[vdW-DF] Ti2TaVSi4 in Pmmm: calculated bandgap = 0.00 eV
[PBEsol] B8C4Te3Se, isolated sheet: calculated bandgap = 0.00 eV
[PBE+D3] B1 KCl (001), thickness t = 12.5 Å: calculated bandgap = 5.09 eV [experiment: bulk KCl (NaCl structure, Fm-3m): band gap 8.5 eV (approximate value)]
[PBEsol] In2GaSbAs2 in P3m1: calculated bandgap = 0.00 eV
[PBEsol] Nb, thin film exposing the (110) face, approximately 12 Å thick, with Ni on the outermost Nb sites: calculated bandgap = 0.00 eV
[PBEsol] ThAgPO, (100) film, about 8 Å thick (on the ordered crystal's own axes): calculated bandgap = 0.00 eV
[HSE06] CrPtSe4, isolated sheet: calculated bandgap = 0.00 eV
[LDA] InVC2 (11-20) in R3m, no. 160, thickness t = 5.1 Å: calculated bandgap = 0.00 eV
[LDA] ZnO, thin film exposing the (110) face, roughly 9 angstroms thick: calculated bandgap = 0.00 eV
[HSE06@PBE] WSSe in R3m, sheet, 3 layers: calculated bandgap = 0.99 eV [experiment: WSSe (R3m): optical gap 1.77 eV (film, 1 layer, 295 K, micro-photoluminescence peak)]
[HSE06@PBE] CaAl2Si2-type BaCd2As2: calculated bandgap = 0.81 eV [experiment: band gap 0.4 eV (CaAl2Si2-type trigonal, ceramic, four-probe electrical resistivity versus temperature)]
[PBEsol] TaW (010) in Cmme, no. 67, thickness t = 9.2 Å: calculated bandgap = 0.00 eV
[PBE] Cu2AgTaSe4 in P-42m, no. 111: calculated bandgap = 1.47 eV
[PBE] clinoenstatite-type MgGeO3: calculated bandgap = 2.62 eV [experiment: MgGeO3 (Pbca): optical gap 5.68 eV (polycrystal, 295 K, diffuse reflectance)]
[LDA] KMo3S3 (0001) in P63/m, no. 176, thickness t = 8.8 Å: calculated bandgap = 0.17 eV
[HSEsol] MgSb2O6 in P42/mnm, no. 136: calculated bandgap = 3.06 eV [experiment: optical gap 4.3 eV (powder, optical)]